* tetragonal FeSr2O2F2 (I4/mmm): r2SCAN-L net moment 0.52 μB/atom
* hexagonal VTiS2Te2 (P-6m2), using the TiMoS2Te2 cell parameters: vdW-DF-C09 net moment 0.14 μB/atom
* K2RuO2F (P-3m1): DFT (LDA) net moment 0.06 μB/atom
* tetragonal SnGdS (P4/nmm): DFT-PBEsol net moment 2.34 μB/atom
* LiMnBr4 (I-4): DFT-HSE06 net moment 0.00 μB/atom
* rhombohedral MnMgC2O6 (R-3), (10-10) biaxial strain, ε_∥ = -1.5%, ε_⊥ = 0: DFT-r2SCAN net moment 0.50 μB/atom
* orthorhombic AgMn3Ca2Ge4 (C222): DFT (LDA) net moment 1.07 μB/atom
* hexagonal Pb2GaFe3 (P6/mmm): BEEF-vdW net moment 0.00 μB/atom
* ZrVSe2Te2 (P2/m), on the lattice of ZrHfSe2Te2: DFT-HSE06 net moment 0.24 μB/atom
* ilmenite-type NiMnO3, under biaxial strain of -2% in the (0001) plane: ωB97X net moment 0.20 μB/atom; vs measured: unstrained NiMnO3 (ilmenite, R-3): saturation moment per atom 0.14 μB (approximate, per formula unit)
* trigonal MoTaS3Te (P3m1), under biaxial strain of +2% in the (0001) plane: r2SCAN+SOC (remark: doubtful: a missing or small moment may come from starting with too little spin, or none) net moment 0.01 μB/atom
* tetragonal Al3CuFe2 (P4/mmm), uniaxial strain ε = +0.75% along [110]: TM net moment 0.02 μB/atom
* tetragonal ZnCr6Si (P4/mmm): rMS-RPBEl (remark: doubtful) net moment 0.75 μB/atom
* trigonal Cu2Ni3Co (P3m1): DFT-r2SCAN net moment 0.62 μB/atom
* orthorhombic NiMnO2 (Cmmm), using the MgNiO2 cell parameters: DFT-PBEsol net moment 1.08 μB/atom
* tetragonal NiCoFeMn (I-4m2): DFT-HSE06 (remark: doubtful: it relaxed to a cell whose proportions differ from the given one's by over 8%) net moment 2.39 μB/atom; vs measured: NiCoFeMn (fcc, Fm-3m): saturation moment per atom 0.19 μB (as-cast, not at 0 K)
* CsOsF6 (R-3), -1.5% uniaxial strain along [1-100]: vdW-DF-cx net moment 0.38 μB/atom
* trigonal VMg2I6 (P-31m): r2SCAN+D3(BJ)-ATM net moment 0.33 μB/atom
* Ba2Ni3S5 (Cmmm): DFT-HSE06 net moment 0.31 μB/atom
* hexagonal Ni5Co (P-6m2): OFR2 net moment 0.83 μB/atom
* tetragonal ZnMnLa6N2 (I4/mmm): HSE03 net moment 0.24 μB/atom
* rhombohedral Co (R-3m): MS0 net moment 1.76 μB/atom; vs measured: Co (P63/mmc): saturation moment per atom 1.71 μB
* cubic FeAlSr6O2 (Fm-3m): BEEF-vdW net moment 0.10 μB/atom
* orthorhombic Au8VNb (Cmmm): DFT-r2SCAN net moment 0.11 μB/atom